HSE06 hybrid DFT run on Ca2O9PbSi3 (P-1) finished: calculated minimum direct band gap = 5.78 eV
an optimally tuned hybrid (PBE-based) run on O9P4 (R-3c) finished: calculated lowest direct band gap minus fundamental band gap from the optimally tuned hybrid = 0.08 eV, optimally tuned short-range exact-exchange fraction = 43.5 %, WF spread Ω for the orbital used to tune the hybrid = 1.87 Å²
r²SCAN+rVV10 run on Sb3Ti5 (Pnma), (111) facet finished: surface energy per unit area = 1.4 J m-2
r2SCAN meta-GGA run on FeSiV2 (Ama2), (011) facet finished: surface energy per unit area = 2.4 J m-2
r2SCAN meta-GGA run on Fe8Ni (I4/mmm), (110) facet, slab: large finished: oxygen adsorption energy calculated with the r²SCAN functional = -1.125 eV
r2SCAN meta-GGA run on tetragonal Si3Ta5 finished: average vacancy-set energy = 1.76 eV
r2SCAN meta-GGA run on CLiN (Pnma) finished: shear modulus of elasticity = 4 GPa, E-modulus = 11 GPa
r2SCAN meta-GGA run on ErFe9Zr2 (R-3m) finished: bulk modulus B0 = 141 GPa
HSEsol run on Bi2Ge3O9 (P63/m) finished: calculated minimum direct band gap = 4.56 eV, crystal density = 6.29 g/cc, ΔE vs. competing phases = 28 meV/atom
HSE06 hybrid DFT run on WGa26As27 (F-43m) finished: calculated energy band gap = 0.6 eV
r2SCAN meta-GGA run on Ag16Cu8IrP7Se32 (P1), (010) facet finished: surface energy per unit area = 0.2 J m-2
r²SCAN+rVV10 run on FeSi-type RuSi (P213) finished: shear modulus of elasticity = 117 GPa, E-modulus = 300 GPa
r²SCAN+U run on Mg2O3V (P-3m1), (10-13) facet (remark: may be polar) finished: surface energy per unit area = 1.6 J m-2
RPBE run on CaCu2Zn3 (P6/mmm), (10-10) facet (remark: relaxed again to a volume 10% larger than its try's) finished: O adsorption energy (RPBE) = -1.47 eV
r²SCAN+rVV10 run on AsInTeZn (R3m), neutral Zn-site vacancy (V_Zn), in the zinc-rich limit finished: E_f = 2.5 eV
r2SCAN meta-GGA run on HfZn3 (P63/mmc) finished: calculated energy band gap = 0.0 eV
r2SCAN meta-GGA run on IrZn (P-6m2) finished: crystal density = 15.46 g/cc, ΔE vs. competing phases = 20 meV/atom, crystal binding energy relative to isolated atoms = 4.52 eV/atom, N(EF) = 0.37 per eV per atom
r2SCAN meta-GGA run on KNaNbO5Sm (P4/nmm) finished: mean atomic volume = 15 Å³/atom
r2SCAN meta-GGA run on TiFe5 (F-43m) finished: average surface energy of the equilibrium crystal shape = 2.50 J m-2, equilibrium morphology flatness = 1, elongation of the equilibrium crystal shape = 1, equilibrium morphology sphericity = 0.98, formation energy of a 5 nm nanoparticle = 0.139 eV/atom
r²SCAN+U run on Fe7LuO32P8 (P1) finished: mean atomic volume = 16 Å³/atom
r2SCAN meta-GGA run on AgRuY2 (P4/mmm) finished: elongation of the equilibrium crystal shape = 1, equilibrium morphology flatness = 1.25, percentage of total facet area from the dominant form in the equilibrium morphology = 29 %, average surface energy of the equilibrium crystal shape = 1.23 J m-2, formation energy of a 5 nm nanoparticle = -0.186 eV/atom, equilibrium morphology sphericity = 0.95
r²SCAN+rVV10 run on CuGaO2 (Pna21) finished: crystal density = 5.87 g/cc, ΔE vs. competing phases = 185 meV/atom, crystal binding energy relative to isolated atoms = 4.58 eV/atom [experiment: CuGaO2 (R-3m): density 6.034 g/cm³ (X-ray)]
r2SCAN meta-GGA run on AuLaSi3Sr (Fmmm) finished: mean atomic volume = 23 Å³/atom
r2SCAN meta-GGA run on Y4GeN3 (P63/mmc) finished: shear modulus of elasticity = 91 GPa, E-modulus = 222 GPa
HSE06 hybrid DFT run on Bi3LaTe6 (P21/m) finished: calculated energy band gap = 1.1 eV
r2SCAN meta-GGA run on MoTaTi4 (C2/m), (310) facet finished: surface energy per unit area = 2.2 J m-2
r²SCAN+U+rVV10 run on AgP2Se6V (P1) finished: net magnetic moment μ = 0.2 μB/atom [experiment: AgP2Se6V (C2): saturation moment per atom 0.15 μB (isothermal magnetization)]
r²SCAN+rVV10 run on 3R-NbSe2, non-spin-polarized finished: crystal density = 6.23 g/cc, crystal binding energy relative to isolated atoms = 5.03 eV/atom, N(EF) = 0.917 per eV per atom [experiment: NbSe2 (2H, P63/mmc): density 6.3 g/cm³]
r2SCAN meta-GGA run on Fe2Ni7Tb3 (R-3m) (remark: 4f moments left out) finished: maximum magnetic moment on an individual atom = 2.90 μ_B, μ_0M_s = 0.00 T, absolute spin polarisation at the Fermi level = 0.00 %, energy gain of the FM state over the most stable alternative spin configuration = -10 meV per magnetic atom
r2SCAN meta-GGA run on Ti8N7 (Fm-3m) finished: bulk modulus B0 = 264 GPa
RPBE run on C5Hf6O (C2/m), (131) facet (remark: on (131), O next to Hf, H to C) finished: E_ads(dissociated H2O, adjacent fragments, RPBE) = -0.97 eV
r2SCAN meta-GGA run on gruzdevite (Cu6Hg3S12Sb4) finished: enthalpy of formation = -0.3 eV/atom